First-principles data

rVV10 gives Te-site Cl in ordered ZrS₀.₅Se₁.₂₅Te₀.₂₅ (P3m1) (on 1 of 4 sublattice sites) a D(E) averaged from about 0.4 eV below to about 0.4 eV above EF of 0.267 states/eV per atom.
DFT (r2SCAN) gives neutral B in an interstitial position in Pt₂Cr (Fmmm) (supercell of 36 atoms) a D(E) averaged from about 0.4 eV below to about 0.4 eV above EF of 0.667 states/eV per atom, a spin polarisation of the electronic states near the Fermi level of 0.64 %, a total magnetic moment per cell of 0.101 μB and a maximum local spin moment of 2.950 μB.
DFT (r2SCAN) predicts that Nb substituting for Ta in Ta4Mo5 (I4/mmm) (1 in 12) has a D(E) averaged from about 0.4 eV below to about 0.4 eV above EF of 0.655 states/eV per atom.
DFT (r2SCAN) gives the (110) surface of Ti3MoGa2 (P4/mmm) (11.3 Å film) an average nearest-neighbor distance of 2.687 Å, a slab thickness between the outermost nuclei of 9.473 Å and a minimum distance between any two atoms of 2.639 Å.
DFT (r2SCAN) gives the (100) facet of MoTa₄ (I4/m) (18.2 Å thick film) an average nearest-neighbor distance of 2.734 Å, a slab thickness between the outermost nuclei of 17.19 Å and a minimum distance between any two atoms of 2.684 Å.
MACE-MPA-0 (machine-learned potential) gives the (100) facet of SnPt₅ (C2/m) (16.7 Å thick film) a surface formation energy of 1.64 J/m2.
HSE12 gives the (001) facet of HgPd (P2₁3) (13.0 Å thick film) a work function of 4.39 eV.
DFT-PBEsol predicts that K₄Mg₄As₂BiSb (I4mm) has a formation energy of -0.60 eV/atom.
r2SCAN+D3(BJ)-ATM predicts that neutral antisite P on the Al sublattice (site 2 of 3) in Al₃In₄P₇ (R3m) (42-atom simulation cell, with respect to the elemental phases) has a formation energy of 3.20 eV.
hybrid DFT (HSE06) gives Y-site Hf (site 2 of 2) in hexagonal yttrium indate (P6₃cm) (on 1 of 6 sublattice sites) a calculated width of the largest electronic gap close to EF of 3.126 eV and a calculated HOMO-LUMO energy gap ΔEHL of 0.000 eV. Experimentally, undoped YInO3 (P63cm) has a band gap of 3.8 eV (powder, diffuse reflectance edge).
hybrid DFT (HSE06) gives a neutral missing Pb atom in lead monoselenide (P3̄m1) (supercell of 36 atoms) a calculated width of the largest electronic gap close to EF of 0.450 eV and a calculated HOMO-LUMO energy gap ΔEHL of 0.000 eV. As measured, undoped PbSe (Fm-3m) has a band gap of 0.26 eV (295 K, optical absorption edge).
r2SCAN-L gives Si-site Al in MoTa₂Si₂ (P4/mbm) (on 1 of 12 sublattice sites) a D(E) averaged from about 0.4 eV below to about 0.4 eV above EF of 0.576 states/eV per atom.
HSE12s+SOC predicts that AuScBa (P4/nmm) has a D(E) averaged from about 0.2 eV below to about 0.2 eV above EF of 1.074 states/eV per atom.
MS1 predicts that the (001) facet of Zr₂N (I4₁/amd) (11.9 Å thick film) (remark: doubtful: it includes the strain energy of another functional's geometry) has a surface formation energy of 1.72 J/m2.
hybrid DFT (HSE06) gives a neutral missing Br atom in a sheet of AgBrCl (36-atom simulation cell, with respect to the elemental phases) (remark: doubtful: it includes the strain energy of another functional's geometry) a formation energy of 0.03 eV.
rVV10 gives Mn₃VTe₈ (R3̄m) a bulk modulus K of 33 GPa.
SG4 gives the (112̄0) facet of ZnLaPS (R3̄m) (10.8 Å thick film) an E_vac − E_CBM of 2.91 eV.
HSE06+D3 predicts that a 2D slab of InSbS₃ (C2/m) (layer count 1) has a calculated Eg^dir of 2.268 eV and a directionally averaged hole effective mass (harmonic mean) of 0.757 m_e.
r2SCAN+rVV10 predicts that the (110) surface of V4W3Cr (P4/mmm) (10.7 Å film) has a work function of 4.96 eV.
DFT-PBEsol gives a neutral Ta vacancy in TaMo2 (I4/mmm) (27-atom cell, Ta-rich) a formation energy of 4.83 eV.
DFT (LDA) predicts that K2Li4SbAs (Pmm2) has an atomic volume of 23.4 Å³/atom.
hybrid DFT (HSE06) predicts that the (100) surface of Zn6S5Se (C2) (11.5 Å film) has a surface formation energy of 0.47 J/m2.
DFT-PBEsol gives L12 Tl₃U a cell parameter a of 4.656 Å. Experimentally, Tl3U (Pm-3m) has a = 4.674 Å.
vdW-DF-cx predicts that Bi substituting for Sc in YScO2 (R-3m) (1 in 7) (remark: doubtful: it includes the strain energy of another functional's geometry) has a substitutional energy of 1.23 eV.
WC predicts that Co₆Ru (R3̄m) has a D(E) averaged from about 0.4 eV below to about 0.4 eV above EF of 1.281 states/eV per atom, a spin polarisation of the electronic states near the Fermi level of -40.48 % and a maximum local spin moment of 1.687 μB.
hybrid DFT (HSE06) gives the (010) facet of Cd₃Se₂Te (Fdd2) (6.6 Å thick film) a calculated E_gap of 2.32 eV.
DFT (LDA) predicts that neutral F in an interstitial position in AlIn₅N₃P₃ (P3m1) (supercell of 36 atoms) has a D(E) averaged from about 0.4 eV below to about 0.4 eV above EF of 0.128 states/eV per atom.
mBEEF predicts that Pb substituting for Mg in MgRh2Pt (P4/mmm) (1 in 8) has a D(E) averaged from about 0.4 eV below to about 0.4 eV above EF of 0.771 states/eV per atom.
DFT (r2SCAN) gives a neutral missing Zn atom in wurtzite zinc monosulfide (supercell of 36 atoms) a mean outward displacement of first-shell atoms from the defect site of -0.021 Å and a maximum host-atom displacement of 0.073 Å.
hybrid DFT (HSE06) gives Cu-site Ni in stannite CdCu₂GeTe₄ (on 1 of 8 sublattice sites) a calculated width of the largest electronic gap close to EF of 0.485 eV and a calculated HOMO-LUMO energy gap ΔEHL of 0.485 eV.
r2SCAN+D3(BJ)-ATM gives the (100) facet of In₂ZnAg₄ (C2/m) (11.6 Å thick film) a work function of 3.94 eV.
DFT-PBEsol gives the (100) facet of Sn₃ScMg₂ (Cmmm) (9.0 Å thick film) a D(E) averaged from about 0.2 eV below to about 0.2 eV above EF of 0.552 states/eV per atom.